With PET-MAD-S 1.6 (machine-learned potential), we obtain for MgSc3Ag4 [Im-3m] a bulk modulus of 74 GPa.
Calculations on a thin film exposing the (100) face of NbWSi4 (approximately 8 Å in thickness, {001}-oriented in the parent tetragonal frame, arsenic in place of the outermost silicon) with LDA yield a work function of 4.95 eV.
Calculations on a thin film exposing the (110) face of PdHg (≈11 Å thick, Hg → In substitution at the outermost Hg sites) with WC yield a work function of 4.50 eV.
With PBEsol, we obtain for NaCl-type sodium hydride(001) (film thickness 16.8 Å) an electron affinity of 0.89 eV.
With revPBE+D3(BJ), we obtain for a neutral Al vacancy in NiAs-type AlAs [P63/mmc] (72-atom cell) (remark: doubtful) a density of states within about 0.4 eV of the Fermi level of 0.281 states/eV per atom.
With MACE-MPA-0 (machine-learned potential), we obtain for a neutral Te vacancy defect in a sheet of HfTaS2Te2 (vs. pure elements, 36 atoms/cell) a formation energy of 1.85 eV.
Calculations on a neutral Ga vacancy defect (site 3 of 3) in Ga3Al3As5Sb [P3m1] (cell size N_atoms = 36) with PBE+D3(BJ) yield a theoretical gap between filled and empty levels of 0.000 eV.
Calculations on Nb4C3N2 [C2/m] with LDA (remark: doubtful: it includes the strain energy of another functional's geometry) yield a formation energy of -0.58 eV/atom.
With PBEsol, we obtain for rutile germanium dioxide(001) (film thickness 7.2 Å) an electron affinity of 6.46 eV.
With r2SCAN, we obtain for Mo3ReSe8 [Pmm2] a density of states within about 0.4 eV of the Fermi level of 0.219 states/eV per atom.
Calculations on SrGa2Al2 [Imm2] with PBE yield a theoretical band gap of 0.00 eV.
With PBEsol, we obtain for RhPt(11-20) [R-3m] (film thickness 6.8 Å) a surface energy of 2.53 J/m2.
With PBEsol, we obtain for Ta incorporated on the Nb sublattice in a sheet of NbReS4 (Ta doping level: 25%) a height between the outermost atoms of 3.192 Å, a mean distance from the doped site to its 6 nearest neighbours of 2.434 Å and a change in area per atom of 0.039 %.
When Cu (Fm-3m) is measured, the volume is 11.81 Å³/atom (diffraction). With PBE, we obtain for dhcp copper a volume of 12.0 Å³/atom.
With r2SCAN, we obtain for Hg3STe2 [P3m1] a lattice constant a of 4.507 Å and a lattice constant c of 11.03 Å.
With PBE, we obtain for LaAg2In [Fm-3m] a density of states within about 0.4 eV of the Fermi level of 0.468 states/eV per atom.